1. La₆CoSn₂ [P6̄2m], +0.75% biaxial strain in the (0001) plane: v2-sregTM theoretical band gap 0.00 eV
2. KNaMnH₆ [I4̄m2]: HSE theoretical band gap 4.02 eV
3. Sr₄AuZn₃ [Pmm2]: HSE theoretical band gap 0.00 eV
4. BiNbO4 [Cmc21], -2% uniaxial strain along [100]: LAK theoretical band gap 3.02 eV [lab value: unstrained BiNbO4 (phase not stated): band gap 2.6 eV]
5. hcp yttrium [P6₃/mmc]: HSE theoretical band gap 0.00 eV [lab value: band gap 0 eV (α, a metal, no gap)]
6. C10H8Br2Cl2N2Pt [P-1], at 2 GPa: r²SCANh theoretical band gap 2.82 eV
7. indium digermanate [Fd3̄m], +1.5% biaxial strain in the (111) plane: SCAN+rVV10 theoretical band gap 1.85 eV [lab value: unstrained In2Ge2O7 (C2/m): band gap 4.43 eV]
8. NaIn3P2Te2 [P-4m2], on the lattice of AgIn3P2Te2: HSE theoretical band gap 1.68 eV
9. Rb₄HfSe₄ [I4̄2m], +2.25% biaxial strain in the (001) plane, other dimensions held: HSE theoretical band gap 2.90 eV
10. CaPdGa₄ [Cmcm]: r²SCAN theoretical band gap 0.00 eV
11. Mn₅Pt₄Au [P4/mmm], spins alternating (110) planes: HSE theoretical band gap 0.00 eV
12. ordered BeBr₁.₅I₀.₅ [Cm], on the lattice of Be2Cl3I: HSE06+D3 theoretical band gap 5.94 eV
13. ScInGa₂O₆ [Imm2]: HSE theoretical band gap 4.08 eV
14. Be2Cd3SSe4 [I-4m2], on the lattice of Be2Zn3SSe4: GW (G0W0 from r²SCAN) theoretical band gap 2.50 eV
15. alpha-PbO2-type tin(IV) oxide, -4.5% biaxial strain in the (100) plane: SOGGA theoretical band gap 1.44 eV [lab value: SnO2 (Pbcn): band gap 3.74 eV (film, optical transmission)]
16. TiAgCu₂ [Pmm2]: GGA-PBEsol theoretical band gap 0.00 eV
17. Ba2CuAgSb2 [P-6m2], -1% uniaxial strain along [11-20]: HSE theoretical band gap 0.41 eV
18. La2Zn5Al3 [P-4m2], at 1.5 GPa: optB88-vdW theoretical band gap 0.00 eV
19. VZnGa [P6₃/mmc], at 6 GPa: HSE theoretical band gap 0.00 eV
20. orthorhombic SrCuO₂, -2% uniaxial strain along [010]: PBEsol+SOC theoretical band gap 0.00 eV [lab value: SrCuO2 (Cmcm): optical gap 1.42 eV (roughly, for light polarised along the Cu–O chains, at 300 K, by optical absorption and photoreflectance, on a single crystal)]
21. Ga3N2P [R3]: HSE06+D3(BJ) theoretical band gap 1.12 eV
22. silver(I) tricyanomethanide [Ima2], at 2 GPa: MS1 theoretical band gap 3.71 eV
23. ordered MoSe₁.₅Te₀.₅ [P1̄], P-1 order with 46% unlike pairs: BEEF-vdW theoretical band gap 0.00 eV [lab value: MoSe1.5Te0.5 (alloy, P63/mmc): optical gap 1.42 eV (1 layer, photoluminescence peak)]
24. Mg₃Pb₃Se₅Te [P3m1], on the lattice of Mg3Cd3Se5Te: HLE16 theoretical band gap 1.77 eV
25. Al3B2P5 [I-4m2]: HSE theoretical band gap 1.34 eV
26. La₂ScInO₆ [P2₁/c], at 3 GPa: evGW0@r²SCAN theoretical band gap 5.93 eV
27. TiV2W [Immm], -3% biaxial strain in the (100) plane: GGA-PBEsol theoretical band gap 0.00 eV
28. MoCo₄Al₅ [P4/mmm]: LDA theoretical band gap 0.00 eV
29. Li4SiGeS6 [Cm], +3% biaxial strain in the (001) plane, other dimensions held: RS-DDH theoretical band gap 2.94 eV
30. gold, -1.5% biaxial strain in the (111) plane: HSEsol theoretical band gap 0.00 eV [lab value: unstrained Au (Fm-3m): band gap 0 eV (a metal, no gap)]
31. K2SrSb2O7 [I4/mmm]: LDA theoretical band gap 0.47 eV
32. Sc₅GaN₆ [C2/m], +3% biaxial strain in the (001) plane, other dimensions held: r²SCAN theoretical band gap 0.79 eV